First-principles data

[HSE06] La2PdO2 in I4/mmm: calculated minimum direct band gap = 0.539 eV
[r2SCAN] LaAgOSe in P4/nmm, (101) surface, 11.2 Å film: calculated minimum direct band gap = 1.519 eV
[HSE12] BaAgInP2 in C2/m: calculated minimum direct band gap = 1.026 eV, harmonic mean of the directional hole effective masses = 0.552 m_e
[HSE06] MgZnTe2 in Pna21, (010) surface, 17.7 Å film: calculated minimum direct band gap = 2.981 eV
[HSEsol] sodium hexachlorozirconate (Na2ZrCl6) in R-3, sheet, 2 layers: calculated minimum direct band gap = 5.122 eV, harmonic mean of the directional hole effective masses = 4.590 m_e
[PBEsol] In3GaTe4 in R-3m, (11-20) surface, 4.3 Å film: calculated minimum direct band gap = 0.374 eV
[HSE06] Tl3SeF (010) surface in P21/m, 8.5 Å film: calculated minimum direct band gap = 2.334 eV
[HSE06] Al3BN2P2 (11-20) surface in P3m1, 6.6 Å film: calculated minimum direct band gap = 2.457 eV
[HSEsol] Cs4TeHI in I4mm, (100) surface, 11.3 Å film: calculated minimum direct band gap = 2.117 eV
[PBEsol+D3] SnO2 in Pnma, (001) surface, 5.6 Å film: calculated minimum direct band gap = 1.687 eV [experiment: bulk SnO2 (rutile, P42/mnm): band gap 3.8 eV (powder, UV-vis-NIR diffuse reflectance)]
[TASK] Al5P2As2Sb (11-20) surface in R3m, 6.0 Å film: calculated minimum direct band gap = 0.622 eV
[HSEsol] HgTeSe2 in C2/m, sheet, 3 layers: calculated minimum direct band gap = 1.196 eV
[r2SCAN] Cu2CdGeS3Te in Cm: calculated minimum direct band gap = 0.505 eV
[HSE06] MgAl2GeN4 (100) surface in I-42m, 6.8 Å film: calculated minimum direct band gap = 0.617 eV
[r²SCAN+D3(BJ)-ATM] SrBiO3 (11-20) surface in R-3, 6.1 Å film: calculated minimum direct band gap = 1.329 eV
[r2SCAN] K3F2Br in Immm: calculated minimum direct band gap = 5.311 eV
[LDA] K3BP2 in C2/c, (110) surface, 18.5 Å film: calculated minimum direct band gap = 1.434 eV
[MS2] KBaSb (11-20) surface in P63/mmc, 8.9 Å film: calculated minimum direct band gap = 0.408 eV
[rev-vdW-DF2] IrPS3Se in C2/m, sheet, 1 layer: calculated minimum direct band gap = 1.550 eV
[PBEsol] Ag2PdF4 (010) surface in P21/c, 13.1 Å film: calculated minimum direct band gap = 1.205 eV
[LDA] rock-salt strontium sulfide (001) surface, 9.0 Å film: calculated minimum direct band gap = 2.384 eV [experiment: bulk SrS (NaCl type, Fm-3m): smallest direct gap 4.83 eV (single crystal, 2 K, direct gap at X point)]
[HISS] ordered AlP0.25As0.75 in P3m1: calculated minimum direct band gap = 2.956 eV, harmonic mean of the directional hole effective masses = 0.339 m_e
[HSE06+D3(BJ)] Ga6Te3SeS2 in Cm: calculated minimum direct band gap = 1.796 eV
[HSE06] BaGeOsO6 (11-20) surface in P312, 7.7 Å film: calculated minimum direct band gap = 2.248 eV